Calculated properties

| Compound | Space group | Theory | Result | measured |
|---|---|---|---|---|
| α-tellurium dioxide | - | r²SCAN+rVV10 | net moment 0.0 μB per atom | - |
| HfRh3C | Pm-3m | r²SCAN | density 12.11 g/cm³; cohesive energy 6.43 eV/atom; states at Fermi level 1.05 per eV per atom | - |
| CuMn2O4 (copper manganite) | Imma | r²SCAN | density 5.48 g/cm³ | CuMn2O4 (Fd-3m): density = 5270 kg/m³ |
| Li2CuO2 (lithium cuprate) | Immm | r²SCAN | volume 10 Å³ per atom | volume = 9.62 Å³/atom (diffraction) |
| NaNO2 (sodium nitrite) | P-42_1m | r²SCAN | energy of formation -0.9 eV per atom | NaNO2 (Imm2): formation enthalpy = -358.7 kJ/mol (298 K) |
| bytízite (Cu3SbSe3) | - | r²SCAN+rVV10 | volume 20 Å³ per atom | volume = 20.70 Å³/atom (diffraction) |
| Cd2FeO4 | P2_1/c | r²SCAN+U | theoretical band gap 1.0 eV | - |
| LiBF4 (lithium tetrafluoroborate) | I-4 | r²SCAN | shear modulus 3 GPa; Young's modulus 7 GPa | - |
| LuOBr (lutetium oxybromide) | P4/nmm | PBE | volume 23 Å³ per atom | volume = 19.73 Å³/atom (293 K, diffraction) |
| Na2BaBi2O5 | P1 | r²SCAN+rVV10 | density 6.70 g/cm³; energy above competing phases 50 meV/atom; cohesive energy 4.17 eV/atom | - |
| Rb2CaNiF6 | P4/mmm | r²SCAN+U | volume 16 Å³ per atom | - |
| Ba2MgF6 | P-3m1 | r²SCAN | electronic permittivity by r2SCAN 2.45 | - |
| U2AsN2 | P-3m1 | PBE | energy of formation -1.3 eV per atom | - |
| Fe3O4 (ferroferric oxide) | C2/m | r²SCAN+U | volume 11 Å³ per atom | Fe3O4 (Fd-3m): volume = 10.53 Å³/atom (10 K, diffraction) |
| RbNiCl3 (rubidium nickel chloride) | Pm-3m | r²SCAN | theoretical least direct gap 2.02 eV | - |
| Li3Rh | Fm-3m | HSE06 | theoretical band gap 0.0 eV | - |
| ScPtP | P6_3mc | PBE | density 8.77 g/cm³; energy above competing phases 57 meV/atom; cohesive energy 5.58 eV/atom; states at Fermi level 0.40 per eV per atom | - |
| spinel-type HgAl2Se4 | - | r²SCAN+rVV10 | density 5.94 g/cm³; cohesive energy 3.50 eV/atom | density = 6.06 g/cm³ (spinel, metastable high-pressure phase, X-ray density) |
| YCuOS | P4/nmm | r²SCANh | theoretical band gap 2.7 eV | - |
| Sr2Pb3F10 | R-3m | HSE06 | theoretical least direct gap 6.19 eV | - |
| ZnHfN2 | Pna21 | r²SCAN | volume 13 Å³ per atom | - |
| CsMgFeTe3 | Cmcm | HSE06 | largest atomic moment 3.72 μB; magnetisation 0.00 T | - |
| Mn4Co2GaAl | P1 | r²SCAN | net moment 2.1 μB per atom | - |
| K2BiNbO6 | Ima2 | evGW0 from PBE | least direct gap by evGW0 1.10 eV | - |